DFT results

| compound | symmetry | case | experimental value | theory | remark | result |
|---|---|---|---|---|---|---|
| hcp cadmium | P6₃/mmc, #194 | - | Debye temperature 168 K (calorimetric, fitted to heat capacity curve) | PBEsol | - | elastic Debye temperature θ_D 184.7 K |
| body-centered cubic tantalum | - | +1% biaxial strain in the (001) plane, other dimensions held | unstrained Ta (Im-3m): resistivity 12.45 μΩ cm (293 K), electron–phonon coupling constant 0.65; unstrained Ta (bcc, Im-3m): resistivity 13.1 μΩ cm | r2SCAN | - | phonon-limited in-plane resistivity ρ_ab at room temperature 15.79 μΩ cm; phonon-induced electrical resistivity in the c direction at room temperature 15.48 μΩ cm; electron-phonon coupling constant λ 1.064; electron mean free path at room temperature 3.143 nm |
| 2H-Si₀.₅Ge₀.₅ | - | +3.6% biaxial strain in the (0001) plane, other dimensions held | - | GFN1-xTB (tight binding) | - | calculated min. direct gap 0.474 eV |
| Al1 In2 P2 Sb1 | I4̄m2, #119 | - | - | PET-MAD-S 1.6 (machine-learned potential) | - | compression modulus 61 GPa |
| Al2 Sr1 | Fd3̄m, #227 | on the lattice of LaAl2 | - | PBEsol | - | lowest optical phonon frequency at Γ (imaginary shown as negative) 138.4 1/cm |
| In2 Ti1 | I4/mmm, #139 | - | - | r2SCAN+SOC | doubtful | mean density of states in a window of roughly ±0.2 eV centred on E_F 0.415 states/eV per atom |
| ordered Sc₀.₅In₀.₅N | I4̄2d, #122 | - | - | r2SCAN | - | electron effective mass m* 0.46 m0 |
| calcite calcium carbonate | - | at 5 GPa | CaCO3 (R-3c) at ambient pressure: volume 12.29 Å³/atom (298 K, diffraction) | r2SCAN | - | mean atomic volume 11.7 Å3/atom |
| dolomite (CaMgC₂O₆) | - | -2% biaxial strain in the (0001) plane | - | r2SCAN | doubtful | electron effective mass m* 2.18 m0 |
| C2 Si1 W1 | R3m, #160 | - | - | r2SCAN | - | mean atomic volume 11.6 Å3/atom |
| Ca1 Zn5 | P6/mmm, #191 | - | - | optB88-vdW | - | mean density of states in a window of roughly ±0.2 eV centred on E_F 0.343 states/eV per atom |
| Ga1 N3 Sc1 Y1 | P3m1, #156 | -0.75% biaxial strain in the (0001) plane | - | PBEsol | - | electron effective mass m* 0.35 m0 |
| TaRe2 | P-3m1 | - | - | PBEsol | - | mean density of states in a window of roughly ±0.2 eV centred on E_F 0.761 states/eV per atom; avg. Fermi velocity v_F 6.256 10⁵ m/s; Hill-averaged shear modulus G_H 142.1 GPa; Hill Young's modulus E_H 371.9 GPa; elastic constant C11 525.8 GPa; elastic constant C12 241.1 GPa |
| hexagonal lanthanum oxysulfide | - | +4.5% biaxial strain in the (0001) plane | unstrained La2O2S (hexagonal, P-3m1): thermal conductivity 0.05 W/(cm K), or 5 W/(m K) (single crystal) | PBEsol | - | lowest optical phonon frequency at Γ (imaginary shown as negative) 99.61 1/cm; average lattice thermal conductivity at room temperature 4.736 W/mK; 300 K lattice thermal conductivity (LTC) transverse to the c axis 4.654 W/mK; κ_ph ∥ c at room temperature 4.899 W/mK; isotropic average of the lattice thermal conductivity tensor at room temperature in the absence of isotopic disorder 4.741 W/mK |
| WC-type molybdenum monocarbide | - | - | MoC (phase not stated): Debye temperature 620 K | PBEsol | - | elastic Debye temperature θ_D 821.5 K |
| B2 AuZn | Pm3̄m, #221 | +1.6% biaxial strain in the (001) plane | - | PBEsol | - | calculated density 14.17 g/cm³; average distance from each atom to its closest neighbor 2.714 Å; minimum first-shell coordination distance d_min of Zn 2.714 Å; maximum first-shell Zn–neighbour separation r_max 2.714 Å; ε_⊥ (normal to the (001) plane) -2.735 % |
| rock-salt TiC | Fm-3m | +1.6% biaxial strain in the (001) plane, other dimensions held | - | MEAM (force field) | - | E_strain 10.26 meV/atom; avg. in-plane stress (+ = tension) 9.147 GPa |
| Lu1 Tl3 | Pm3̄m, #221 | - | - | LDA | doubtful | mean density of states in a window of roughly ±0.2 eV centred on E_F 0.405 states/eV per atom; avg. Fermi velocity v_F 7.985 10⁵ m/s |
| fcc calcium | - | +2% biaxial strain in the (111) plane | - | PBEsol | - | E_strain 3.536 meV/atom; avg. in-plane stress (+ = tension) 0.724 GPa |
| In2PAs | P3m1 | - | - | PBE+D4 | - | mean atomic volume 27.3 Å3/atom |
| Sr2PdSe3 | Immm | - | - | PBEsol | - | calculated band gap 0.00 eV |
| yttrium diboride | P6/mmm, #191 | on the lattice of ScB2 | - | revPBE | - | mean density of states in a window of roughly ±0.2 eV centred on E_F 0.394 states/eV per atom; avg. Fermi velocity v_F 5.393 10⁵ m/s |
| Y3ZrB8 | P6/mmm | - | - | PBEsol | - | elastic constant C33 363.6 GPa; elastic constant C44 193.0 GPa; Γ-point frequency of the computational cell's topmost phonon branch 715.2 1/cm; energy of mixing ΔE_mix (reference states: YB₂ and ZrB₂, both in space group P6/mmm) 15.76 meV/atom; polycrystalline Poisson's ratio ν (Hill average) 0.144; polycrystalline longitudinal sound velocity 8.845 km/s |
| Cu1 Ir2 W1 | P4/mmm, #123 | - | - | PBEsol | - | lowest optical phonon frequency at Γ (imaginary shown as negative) 105.6 1/cm; phonon-limited in-plane resistivity ρ_ab at room temperature 10.98 μΩ cm; phonon-induced electrical resistivity in the c direction at room temperature 17.88 μΩ cm; electron-phonon coupling constant λ 0.541; electron mean free path at room temperature 5.210 nm |